Crystal & Symmetry & Case & Functional & Result & measured \\
\hline
V$_7$Cr & I4/mmm, tetragonal & biaxially strained by +3% in the (001) plane & PET-MAD-S 1.6 (machine-learned potential) & frequency of the lowest Γ-point optical mode (negative values denote imaginary frequencies) 146.9 cm⁻¹ & - \\
barium fluosilicate (BaSiF$_6$) & R-3m, rhombohedral & +1% [0001] uniaxial strain & r²SCAN+SOC & elastic strain energy 0.484 meV/atom; σ$_{uniaxial}$ (tensile > 0) 1.166 GPa & - \\
VWCN & R-3m, rhombohedral & - & SevenNet-l3i5 (machine-learned potential) & heat of formation -0.30 eV atom⁻¹ & - \\
Mg3Nd & Fm-3m & - & SOGGA & DOS near E$_F$ (about ±0.2 eV) 2.464 states/eV per atom; average band velocity magnitude at E$_F$ 1.033 10⁵ m/s; spin polarisation near the Fermi level 82.78 %; largest atomic spin magnetic moment 3.184 μ_B & ordered moment = 1.3 μB (for Nd, 2 K, neutron diffraction) \\